First-principles data

* CoAlO3 [R-3]: r2SCAN+U G 161 GPa, Young's modulus of elasticity 401 GPa
* Sr3GeO [Pnma]: r2SCAN+rVV10 G 37 GPa, Young's modulus of elasticity 89 GPa
* zinc-blende AlN: r2SCAN+rVV10 G 132 GPa, Young's modulus of elasticity 327 GPa [experiment: AlN (P63mc): shear modulus 128 GPa (isotropic average), Young's modulus 320 GPa (295 K, ultrasonic pulse-echo overlap)]
* Pd2Au3 [C2/m]: r2SCAN G 42 GPa, Young's modulus of elasticity 115 GPa
* KCaWReO8 [I-4]: r2SCAN G 24 GPa, Young's modulus of elasticity 61 GPa
* Al2SnO5 [Cmcm]: r2SCAN G 86 GPa, Young's modulus of elasticity 223 GPa
* HfTaSi [Fmmm]: r2SCAN G 127 GPa, Young's modulus of elasticity 309 GPa
* Tb4Ti3O12 [P-1]: r2SCAN G 85 GPa, Young's modulus of elasticity 221 GPa
* Cs2Ni2(SeO4)3 [P213]: r2SCAN+U G 33 GPa, Young's modulus of elasticity 84 GPa
* Mg2IrAg [P63/mmc]: r2SCAN G 13 GPa, Young's modulus of elasticity 38 GPa
* Dy2Fe2Te [P63/mmc]: r2SCAN G 43 GPa, Young's modulus of elasticity 110 GPa
* Ag2InGaO4 [P-3m1]: r2SCAN G 35 GPa, Young's modulus of elasticity 98 GPa